How well do first-principles methods describe NaSmS2 (R-3m)?

Lattice constant a: lab: 4.056 Å (α-NaFeO2 type, X-ray diffraction); 4.057 Å (powder, diffraction) | calculated: DFT (LDA) 3.996 Å
Lattice constant c: lab: 19.87 Å (α-NaFeO2 type, X-ray diffraction); 19.99 Å (powder, diffraction) | calculated: DFT (LDA) 19.13 Å